Calculated properties

At the DFT-r2SCAN level, Gd2OsAg in Fm-3m shows a net magnetization of 3.62 μ_B/atom.

According to a fit to the RPA's screening (on r2SCAN's bands), the rubidium silver tantalum sulfide Rb₂AgTaS₄ in Fddd, no. 70 has an inverse screening length of 1.21 Å⁻¹.

At the DFT-r2SCAN level, the (110) facet of lanthanum nitride LaN₂ in C2/c, no. 15 shows a surface formation energy of 0.97 J m-2.

At the DFT-r2SCAN level, the (116) facet of thorium cobalt germanide ThCo₂Ge₂ in I4/mmm, no. 139 shows a surface formation energy of 1.46 J m-2.

According to DFT-r2SCAN, the Ag-Al compound Ag₅Al in C2/m, no. 12 has a shear modulus of elasticity of 27 GPa and a Young's modulus of elasticity of 74 GPa.

According to r2SCAN+rVV10, the (102) facet of zinc indium tin phosphide ZnIn₂SnP₄ in I4̄2m, no. 121 has a VBM depth below vacuum (semi-local functional) of 5.34 eV and an EA (semi-local DFT) of 4.24 eV.

According to DFT-HSE06, the rubidium niobium selenide Rb₃NbSe₄ in Pnma, no. 62 has a calculated electronic band gap of 2.79 eV.

At the DFT-r2SCAN level, ZrNi5B2 in P21/m shows a net magnetization of 0.00 μ_B/atom.

According to DFT-r2SCAN, v_Ni⁰ in Nd-Ni-In compound NdNi₂In in Pmma, no. 51 (remark: 4f moments left out) has a change in total supercell magnetisation on introducing a vacancy of 0.00 μ_B.

According to DFT-r2SCAN, the Li-Sr-Zn compound Li₂Sr₂Zn₁₅ in R3̄m, no. 166 has a shear modulus of elasticity of 41 GPa and a Young's modulus of elasticity of 103 GPa.

At the DFT-r2SCAN level, a neutral Bi vacancy in AgBiCl4 in C2/c shows a change in total supercell magnetisation on introducing a vacancy of 1 μ_B.

According to DFT-r2SCAN, MgPd3O4 in Pm-3n has an atomic volume of 11.5 Å³/atom.

At the r2SCAN+U, scaled to measurement level, the calcium zinc fluoride CaZn₂F₆ in P3̄1m, no. 162 shows a Mn²⁺ luminescence energy from r2SCAN+U of 2.02 eV.

At the r2SCAN+rVV10 level, the (112) facet of neodymium gallium antimonide NdGaSb₂ in I4̄2d, no. 122 shows a surface formation energy of 0.87 J m-2.

At the G0W0 with spin-orbit coupling level, Ga₅Sb₃Te₃ in Pmm2, no. 25 shows a calculated electronic band gap of 0.85 eV.

According to rev-vdW-DF2, the scandium indium selenide ScIn₂Se₄ in R3̄m, no. 166 has a net magnetization of 0.00 μ_B/atom.

At the DFT-r2SCAN level, the strontium gold oxide SrAuO₂ in C2/m, no. 12 shows a shear modulus of elasticity of 35 GPa and a Young's modulus of elasticity of 93 GPa.

According to r2SCAN+rVV10, the barium vanadium oxide Ba₅V₅O₁₄ in Cm, no. 8 has a net magnetization of 0.04 μ_B/atom.

According to DFT-HSE06, Ag₈Cd₃Sn₄WSe₁₂S₄ in Cm, no. 8 has a calculated electronic band gap of 0.27 eV.

At the DFT-r2SCAN level, Dy2Fe14Al3 in R3m (remark: 4f moments left out) shows a maximum magnetic moment on an individual atom of 2.94 μ_B, a saturation magnetisation μ_0M_s of 1.49 T, a magnitude of the spin polarization at the Fermi level of 42 % and an energy advantage of parallel spin alignment over the best alternative arrangement of 74 meV per magnetic atom.

At the DFT-r2SCAN level, the (310) facet of Fe-Sn compound Fe₅Sn in C2/m, no. 12 shows a work function φ of 4.53 eV.

At the RPBE level, the m-Ni₄B₃ (111̄) surface (NM calculation) shows a surface formation energy of 1.69 J m-2.

At the DD-RSH-CAM with spin-orbit coupling level, the cadmium zinc telluride Cd₄ZnTe₅ in I4̄, no. 82 shows a calculated electronic band gap of 1.79 eV. In the lab, Cd4ZnTe5 (alloy, F-43m) shows a band gap of 1.57 eV (300 K, optical transmission cut-on).

At the HSEsol level, CdAlSbTe in R3m shows an atomic volume of 31.1 Å³/atom.